In<sub>3</sub>GaSe<sub>3</sub>S (Cm, No. 8), at 6 GPa | r2SCAN0 | calculated band gap: 2.27 eV
InGa<sub>3</sub>P<sub>2</sub>Sb<sub>2</sub> (P3m1, No. 156), on the lattice of InAl3P2Sb2 | PBEsol | calculated band gap: 0.00 eV
Cd<sub>3</sub>SnSe<sub>4</sub> (I-42m, No. 121) | HSE06 | calculated band gap: 1.59 eV
CaAlGa<sub>3</sub>O<sub>7</sub> (P1, No. 1) | r2SCAN (remark: doubtful: the cell isn't fully relaxed) | calculated band gap: 3.64 eV
Rb<sub>3</sub>K<sub>3</sub>TeS<sub>2</sub>Se<sub>3</sub> (R3, No. 146), -0.75% uniaxial strain along [1-100] | GLLB-SC | calculated band gap: 2.27 eV
Li<sub>2</sub>TiN<sub>2</sub> (P-3m1, No. 164), +1.2% uniaxial strain along [1-100] | PBEsol | calculated band gap: 0.83 eV
copper(I) tetracyanoborate (P-43m, No. 215), -3% uniaxial strain along [001] | HSE06 | calculated band gap: 4.77 eV
Ta<sub>3</sub>PtN (Pmmm, No. 47) | r2SCAN+SOC | calculated band gap: 0.00 eV
MgIn<sub>2</sub>Se<sub>2</sub>S<sub>2</sub> (P1, No. 1) | r2SCAN50 | calculated band gap: 4.90 eV
Rb2LiTlI4 (P2/m) | HSE06 | calculated band gap: 3.89 eV
θ-aluminium oxide, +0.8% uniaxial strain along [100] | HSE06 | calculated band gap: 6.56 eV; vs experimental value: unstrained Al2O3 (θ, C2/m): band gap 7.4 eV
CaCdO2 (P4/mmm) | HSE06 | calculated band gap: 1.78 eV; vs experimental value: Cd0.5Ca0.5O (alloy, Fm-3m): optical gap 2.83 eV